| formula | space group | case | expt. | method | remark | result |
|---|---|---|---|---|---|---|
| CdIn2Se4 | Aem2 | - | - | PET-MAD-S 1.6 (machine-learned potential) | - | total energy with respect to the I-4-ordered phase 11.87 meV atom⁻¹ |
| HfSnSe4 | - | nanosheet, cell parameters taken from HfSnS4 | - | DFT (PBE) | - | work function Φ 5.55 eV |
| La2In2N3F3 | Pm | - | - | SevenNet-l3i5+D3(BJ) (machine-learned potential) | - | lowest zone-centre optic mode frequency (negative when imaginary) 49.71 cm-1 |
| LiZn2O3 | C2/c | ε_[010] = -1.6%, uniaxial | - | r2SCAN meta-GGA | - | calculated energy band gap 0.00 eV |
| ordered W0.2Mo0.8S2 | Cm | - | - | PET-OMat-S+D3(BJ) (machine-learned potential) | - | lowest zone-centre optic mode frequency (negative when imaginary) 70.29 cm-1 |
| IrCoSi2 | P21 | uniaxial [100] strain of +2%, laterally clamped | - | PET-OMat-S (machine-learned potential) | - | energy relative to the unstrained structure 4.685 meV atom⁻¹; stress along the uniaxial loading direction (positive for tension) 5.848 GPa |
| MoSeS | P-6m2 | +1.5% biaxial strain in the (0001) plane | MoSeS (P3m1): band gap = 1.96 eV (film, 1 layer, 13 K, scanning tunnelling spectroscopy) | RPBE | - | calculated energy band gap 0.43 eV |
| h-BN | P63/mmc | - | band gap = 6.0 eV (hexagonal) | r2SCAN+rVV10 | - | calculated energy band gap 4.09 eV |
| α-quartz SiO2 | P3221 | (0001) in-plane biaxial strain of +1% | unstrained SiO2 (quartz, P3121): band gap = 9.0 eV (approximate) | HSE06@PBE | - | calculated energy band gap 7.62 eV |
| Nb3VC2N2 | Cm | ε_[001] = -1%, uniaxial | - | r2SCAN meta-GGA | - | N(E) within ~0.2 eV of EF 0.547 states/eV per atom |
| rock salt InAs | Fm-3m | - | InAs (F-43m): Poisson's ratio = 0.3, longitudinal speed of sound = 4.35 km/s, transverse speed of sound = 2.35 km/s; InAs (sphalerite, F-43m): Debye temperature = 249 K (0 K) | PW91 | - | elastic stiffness constant C44 16.09 GPa; polycrystalline Poisson's ratio ν (Hill average) 0.313; vL (polycrystal) 3.845 km s⁻¹; transverse elastic wave velocity in the polycrystal 2.006 km s⁻¹; ΘD (elastic) 231.5 K |
| Nb2MoReSeS7 | - | nanosheet, -1.5% in-plane biaxial strain | - | DFT (PBEsol) | - | N(E) within ~0.2 eV of EF 0.396 states/eV per atom; energy relative to the unstrained structure 6.862 meV atom⁻¹; average in-plane stress (tensile positive) -2.291 N/m |
| HgZnS2 | P3m1 | - | - | DFT (PBE) | - | lowest zone-centre optic mode frequency (negative when imaginary) 40.04 cm-1 |
| BaSO4 | Cmcm | - | BaSO4 (Pnma): formation enthalpy = -1460 kJ/mol (high-temperature oxide melt solution calorimetry) | r2SCAN meta-GGA | - | formation enthalpy -2.46 eV/atom |
| infinite-layer SrFeO2 | - | non-spin-polarized | - | DFT (PBE) | - | N(E) within ~0.4 eV of EF 1.107 states/eV per atom |
| IrP2 | P21/c | - | density = 9.32 g/cm³ (300 K), a = 5.74, b = 5.79, c = 5.85 Å (powder, on the paper's own axes) | r2SCAN meta-GGA | - | ρ 9.204 g/cc; average nearest-neighbor distance 2.254 Å; length of lattice vector a 5.772 Å; length of lattice vector b 5.808 Å; c 5.871 Å; β (conventional cell) 111.3 ° |
| PbAl2ZrO6 | I-42m | - | - | DFT-LDA | - | calculated energy band gap 2.08 eV |
| Nb3V3Sn2 | R32 | - | - | rSCAN | - | N(E) within ~0.2 eV of EF 1.236 states/eV per atom |
| LaSbTe | P4/nmm | (110) in-plane biaxial strain of +1.6% | - | PET-OMat-S (machine-learned potential) | - | cell volume per atom 32.3 Å³/atom |
| ordered GaP0.4As0.4Sb0.2 | Cm | (001) in-plane biaxial strain of -1.5% | - | HSE06@PBE | - | calculated smallest valence-to-conduction band gap at the same k-point 1.357 eV |
| La2Ni2In | P4/mbm | - | a = 7.645, c = 3.891 Å (tetragonal Mo2FeB2 type, single crystal, powder XRD) | DFT (PBE) | - | length of lattice vector a 7.671 Å; c 3.882 Å; ρ 7.415 g/cc; average nearest-neighbor distance 2.826 Å |
| NbMoN2 | P-6m2 | - | - | DFT (PBEsol) | without LO-TO splitting | highest phonon wavenumber at q = 0 (without LO–TO splitting) 576 cm-1 |
| InSbCl3I3 | P3 | - | - | RPBE+D3 | - | calculated smallest valence-to-conduction band gap at the same k-point 2.173 eV |
| L12 Pt3Ga | Pm-3m | - | - | r2SCAN meta-GGA | - | elastic stiffness constant C44 102.8 GPa; polycrystalline Poisson's ratio ν (Hill average) 0.337; vL (polycrystal) 4.429 km s⁻¹; transverse elastic wave velocity in the polycrystal 2.196 km s⁻¹; ΘD (elastic) 298.0 K |
| Sn2HfGeN4 | Cm | - | - | PET-OMat-S (machine-learned potential) | - | incompressibility 83 GPa |
| ordered NbS1.5Se0.5 | P-6m2 | - | - | PBE+D3(BJ) | doubtful | N(E) within ~0.4 eV of EF 0.697 states/eV per atom |
| Al6AsSb5 | Cm | - | - | SCAN | doubtful: it includes the strain energy of another functional's geometry | formation enthalpy -0.26 eV/atom |
| HfTaAlC | P-3m1 | - | - | DFT (PBE) | doubtful: it includes the strain energy of another functional's geometry | formation enthalpy -0.62 eV/atom |
| ordered Ga0.5Al0.5Sb | P3m1 | - | - | GW (G₀W₀@PBE) | - | calculated smallest valence-to-conduction band gap at the same k-point 0.637 eV |
| GeScGaTe4 | R3m | - | - | DFT-LDA | without LO-TO splitting | highest phonon wavenumber at q = 0 (without LO–TO splitting) 248 cm-1 |
| M'-LuTaO4 | P2/c | ε_[010] = +1.5%, uniaxial | - | r2SCAN meta-GGA | - | hole conductivity effective mass (directional harmonic mean) 1.852 m₀; energy relative to the unstrained structure 0.687 meV atom⁻¹; stress along the uniaxial loading direction (positive for tension) 1.287 GPa |
| CdV2O6 | Fm-3m | - | - | MS2 | - | calculated energy band gap 0.25 eV |